SrSF₆ (C2) / PET-MAD-S 1.6+D3(BJ) (machine-learned potential) / heat of formation: -2.63 eV atom⁻¹
MgHfN₂ (R-3m), on the lattice of MgTiN2 / DFT-LDA / calculated minimum direct energy gap: 1.776 eV
MnC₂N₂S₂ (P-1) / MS1 / calculated E_gap: 1.99 eV; vs experiment: MnC2N2S2 (C2/m): band gap = 4.2 eV (powder, diffuse reflectance)
TaAu3 (P-6m2) / r2SCAN meta-GGA / basal-plane resistivity due to electron-phonon scattering at 300 K: 13.35 μΩ-cm / phonon-limited electrical resistivity ρ_c at 300 K: 25.16 μΩ-cm / λ_ep: 0.462 / electron mean free path at 300 K: 8.035 nm
Cd₂ZnS₂Te (I-4m2) / GGA-PBEsol (remark: doubtful) / mean electronic dielectric constant ε_∞: 8.028 / mean long-wavelength refractive index: 2.833
GaIn₃As₂BiSb (Cm) / r2SCAN meta-GGA / lowest optical-branch frequency at the BZ center (negative for an imaginary mode): 28.02 1/cm
Ta₈CoSi₃ (P422) / GGA-PBEsol / bulk modulus B: 229 GPa
SrAg2Au2 (I4/mmm) / GGA-PBEsol (remark: without LO-TO splitting) / top zone-centre optical mode: 148 1/cm
SrAu₂O₄ (I4₁/a) / HISS+SOC / calculated E_gap: 4.15 eV
Zr₄CdGa (I422), +1% uniaxial strain along [110] / GGA-PBEsol / density of states within about 0.2 eV of the Fermi energy: 0.955 states/eV per atom / elastic strain energy: 0.544 meV/atom / uniaxial stress σ (positive in tension): 1.095 GPa
CsTlTe (P3m1) / AM05 / mean electronic dielectric constant ε_∞: 6.724 / mean long-wavelength refractive index: 2.593
L10 IrMn, +1.5% uniaxial strain along [001] / GGA-PBEsol / density of states within about 0.4 eV of the Fermi energy: 1.000 states/eV per atom / highest Γ-point phonon frequency of the simulation cell: 283.7 1/cm / highest spin moment of any atom: 2.001 Bohr magnetons / elastic strain energy: 3.041 meV/atom / uniaxial stress σ (positive in tension): 4.989 GPa
ZrTi3S8 (P1) / GFN1-xTB (tight binding) / calculated E_gap: 0.40 eV
Sc₃In₂Ga (P4/mmm) / r2SCAN meta-GGA / calculated E_gap: 0.00 eV
BaCaF4 (Cmc21) / GGA-PBEsol / heat of formation: -3.86 eV atom⁻¹
NbV₂N (C2/m) / HISS / density of states within about 0.2 eV of the Fermi energy: 0.317 states/eV per atom / ⟨v_F⟩: 4.650 10⁵ m/s
MgHgBeS3 (Imm2) / GGA-PBEsol / directionally averaged hole effective mass (harmonic mean): 0.457 m0 / Voigt–Reuss–Hill shear modulus: 23.00 GPa / polycrystalline Young's modulus (Hill): 62.10 GPa / ν_H: 0.350 / longitudinal acoustic velocity (polycrystalline average): 4.703 km s⁻¹
strontium scandate (Cmcm) / r2SCAN meta-GGA / V/N: 12.6 A^3/atom
Hf₃Ge₃N₈ (R-3m), +3% biaxial strain in the (11-20) plane / OFR2 / elastic strain energy: 24.58 meV/atom / ⟨σ_∥⟩ (tension positive): 11.24 GPa
Li2ZnGeTe4 (I-42m) / HSE06 hybrid DFT / CBM effective mass: 0.25 m0
L21 TiNi₂Ga / HSE12s / density of states within about 0.2 eV of the Fermi energy: 0.598 states/eV per atom / ⟨v_F⟩: 3.740 10⁵ m/s
SrTiF6 (Fm-3m) / GGA-PBEsol / mean electronic dielectric constant ε_∞: 2.072 / mean long-wavelength refractive index: 1.440 / n_e − n_o: 0.000 / lowest optical-branch frequency at the BZ center (negative for an imaginary mode): 20.09 1/cm
In₅As₃SO₂ (Pmm2), -1.6% uniaxial strain along [100] / r2SCAN meta-GGA / V/N: 26.1 A^3/atom
TlScCdF6 (P312) / GGA-PBEsol / bulk modulus B: 31 GPa
NaCl-type magnesium selenide, -3% uniaxial strain along [111] / r2SCAN meta-GGA / a: 5.435 angstrom / volumetric mass density: 4.278 g/cm3 / mean NN distance: 2.717 angstrom / shortest Mg nearest-neighbour distance: 2.717 angstrom / distance from Mg to its farthest first-shell neighbor: 2.717 angstrom / average strain perpendicular to the loading direction: 0.676 %; vs experiment: unstrained MgSe (rock salt, Fm-3m): a = 5.46 Å (300 K, X-ray diffraction), density = 4.2 g/cm³
CoPdNi₂ (P4/mmm) / r²SCAN-L (remark: doubtful: the cell isn't fully relaxed) / density of states within about 0.2 eV of the Fermi energy: 1.428 states/eV per atom / ⟨v_F⟩: 2.344 10⁵ m/s / spin polarization around the Fermi energy: -79.17 % / highest spin moment of any atom: 1.912 Bohr magnetons
ZnHfO₃ (R3c) / r²SCAN+D3(BJ)-ATM / lowest optical-branch frequency at the BZ center (negative for an imaginary mode): 84.58 1/cm / mean electronic dielectric constant ε_∞: 4.380 / mean long-wavelength refractive index: 2.093 / n_e − n_o: -0.032
SiNH₆F (R3m) / PBEsol+D3 / lowest optical-branch frequency at the BZ center (negative for an imaginary mode): -251.4 1/cm
CdHg2Zn2Se5 (R3m), +3.6% biaxial strain in the (0001) plane, other dimensions held / Stillinger-Weber (force field) / elastic strain energy: 28.22 meV/atom / ⟨σ_∥⟩ (tension positive): 4.600 GPa
In4As3Bi (P-43m) / r2SCAN meta-GGA / longitudinal acoustic velocity (polycrystalline average): 3.725 km s⁻¹ / isotropic aggregate V_S: 2.021 km s⁻¹ / Θ_D (elastic): 214.1 K
GaAlB2P4 (Pm), -2.4% biaxial strain in the (100) plane / HSE06 hybrid DFT / calculated minimum direct energy gap: 0.909 eV / elastic strain energy: 16.85 meV/atom / ⟨σ_∥⟩ (tension positive): -7.343 GPa
Ca₃RhC₄ (C2/m) / optB88-vdW (remark: doubtful: it includes the strain energy of another functional's geometry) / heat of formation: -0.35 eV atom⁻¹